Computed values

With vdW-DF2, we obtain for ordered CdSe$_{0.5}$Te$_{0.5}$ (R3m) (remark: without LO-TO splitting) a highest Γ-point phonon frequency of 155 cm⁻¹.
Calculations on Hf$_{2}$V$_{3}$N$_{5}$ (R-3m) (+1.6% biaxial strain in the (0001) plane, other dimensions held) with SevenNet-l3i5 (machine-learned potential) yield a strain energy of 9.734 meV/atom and a mean in-plane normal stress in the tension-positive convention of 9.523 GPa.
With DFT (PBE), we obtain for Sr2RuSnO6 (I4/m) a near-Fermi-level density of states (DOS, window half-width ≈ 0.2 eV) of 0.422 states/eV per atom, a spin polarization near the Fermi level of -99.66 % and a largest local magnetic moment (spin contribution) of 1.412 Bohr magnetons.
With DFT-LDA, we obtain for gallium mononitride (GaN) a G$_{VRH}$ of 109.8 GPa, an E$_{Hill}$ of 278.1 GPa, an elastic modulus C$_{11}$ of 355.9 GPa, an elastic modulus C$_{12}$ of 135.4 GPa and an elastic modulus C$_{13}$ of 100.4 GPa. Experimentally, it has a shear modulus of 121 GPa (hexagonal, Voigt average of measured single-crystal stiffnesses), a Young's modulus of 290 GPa, a C11 of 390 GPa (298 K), a C12 of 145 GPa (298 K) and a C13 of 106 GPa (wurtzite, single crystal, bulk).
Calculations on hexagonal lanthanum(III) oxide (P-3m1) (-1% uniaxial strain along [1-100]) with r2SCAN+D3(BJ)-ATM (remark: doubtful) yield a m$_{h}$* (harmonic average over directions) of 1.671 m0.
Calculations on L12 TiPt$_{3}$ with EAM (force field) yield a G$_{VRH}$ of 47.56 GPa, an E$_{Hill}$ of 133.1 GPa, an elastic modulus C$_{11}$ of 261.2 GPa, an elastic modulus C$_{12}$ of 199.1 GPa, an elastic modulus C$_{44}$ of 63.32 GPa and a ν$_{VRH}$ of 0.399.
Calculations on MnRhGe (P-62m) with DFT (PBEsol) yield a net magnetization of 1.30 μB/atom.
Calculations on spinel cadmium thiochromite (no spin) with DFT (PBE) yield a unit-cell parameter a of 10.09 Å, a crystallographic density D$_{x}$ of 4.464 g/cm³ and a mean distance to the closest neighbouring atom of 2.382 Å. When CdCr2S4 (spinel, Fd-3m) is measured, the density is 4.26 g/cm³ (X-ray). When CdCr2S4 (spinel, Fd-3m) is measured, a = 10.21 Å.
With r2SCAN meta-GGA, we obtain for SrCaHf2O6 (I-42m) a calculated band-gap energy of 4.81 eV.
With DFT-LDA, we obtain for a 2D slab of GeSb$_{2}$S$_{4}$ (-1.2% uniaxial strain in its plane, at right angles to a shortest lattice vector) (remark: doubtful) an electron affinity of 5.21 eV.
With WC, we obtain for cubic perovskite magnesium titanium trioxide a calculated lowest direct bandgap of 2.286 eV. When MgTiO3 (R-3) is measured, the band gap is 3.7 eV (298 K).
Calculations on Cd2SSe (R3m) with DFT (PBE) yield a unit-cell parameter a of 4.287 Å, a c-axis lattice parameter of 21.04 Å, a crystallographic density D$_{x}$ of 4.996 g/cm³, a mean distance to the closest neighbouring atom of 2.598 Å, a min. Se–1NN distance of 2.658 Å and a longest Se–neighbour distance in the first coordination sphere of 2.684 Å.
With DFT (PBEsol), we obtain for ordered AlSb$_{0.75}$P$_{0.25}$ (P-43m) (+2% uniaxial strain along [111]) a m$_{h}$* (harmonic average over directions) of 0.193 m0, a strain energy of 3.263 meV/atom and a uniaxial stress (+ tensile, − compressive) of 1.982 GPa.
With SCAN, we obtain for BaSrTi2O6 (R3m) a calculated band-gap energy of 2.52 eV. In experiments on Ba0.5Sr0.5TiO3 (alloy, Pm-3m), the optical gap is 3.96 eV (film).
Calculations on ordered Mg$_{0.8}$Cd$_{0.2}$O (Immm) (at 2 GPa) with DFT (PBEsol) yield a volume of 10.1 Å³/atom.
With CHGNet 0.3.0 (machine-learned potential), we obtain for bcc elemental tantalum (at 10 GPa) a volume of 17.5 Å³/atom. As measured, Ta (Im-3m) at ambient pressure has a volume of 18.01 Å³/atom (diffraction).
Calculations on In$_{3}$AlP$_{3}$Bi (Amm2) with PET-OMat-S (machine-learned potential) (remark: doubtful: it relaxed to a cell whose proportions differ from the given one's by over 8%) yield a volume of 24.7 Å³/atom.
Calculations on Li$_{2}$SbVO$_{6}$ (R-3) with vdW-DF-C09 yield a m$_{h}$* (harmonic average over directions) of 1.977 m0, a G$_{VRH}$ of 95.76 GPa, an E$_{Hill}$ of 238.0 GPa, an elastic modulus C$_{11}$ of 276.6 GPa and an elastic modulus C$_{12}$ of 60.18 GPa.
Calculations on Sr2SnNbO6 (P4/mmm) with r2SCAN meta-GGA yield a near-Fermi-level density of states (DOS, window half-width ≈ 0.2 eV) of 0.338 states/eV per atom.
With r2SCAN meta-GGA, we obtain for hcp aluminium (P6$_{3}$/mmc) a lowest zone-center optical phonon frequency (negative if imaginary) of 160.2 cm⁻¹.
With DFT (PBEsol), we obtain for ordered In$_{0.75}$Ga$_{0.25}$Sb$_{0.25}$As$_{0.75}$ (Pmm2) (+2% biaxial strain in the (001) plane) a strain energy of 4.972 meV/atom and a mean in-plane normal stress in the tension-positive convention of 1.356 GPa.
Calculations on Tl$_{2}$CdSe$_{2}$O$_{6}$ (R-3m) (on the lattice of K2CdSe2O6) with revTPSS yield a calculated lowest direct bandgap of 3.047 eV.
Calculations on ZrHf4N5 (I4/m) with MACE-MPA-0 (machine-learned potential) yield a formation energy of -1.81 eV atom⁻¹.
With DFT (PBEsol), we obtain for AlW$_{3}$ (Fm-3m) a crystallographic density D$_{x}$ of 15.67 g/cm³, a mean distance to the closest neighbouring atom of 2.710 Å, a unit-cell parameter a of 6.260 Å and an average nearest-neighbor distance at the 8-coordinate Al site of 2.710 Å.